## zinc-blende iron mononitride (No. 216)
r²SCAN results
remark: without LO-TO splitting
highest-frequency Γ mode without LO–TO splitting: 646 cm-1

## stishovite (silica)
GGA-PBE results
remark: without LO-TO splitting
highest-frequency Γ mode without LO–TO splitting: 905 cm-1
experiment: highest zone-centre phonon = 967 cm⁻¹ (rutile (stishovite), Raman scattering)

## Pb4C3Ge (No. 115)
PET-OMAD-S (machine-learned potential) results
remark: without LO-TO splitting
highest-frequency Γ mode without LO–TO splitting: 489 cm-1

## WC-type NbN (P-6m2), +0.5% uniaxial strain along [0001]
MACE-MPA-0 (machine-learned potential) results
remark: without LO-TO splitting
highest-frequency Γ mode without LO–TO splitting: 543 cm-1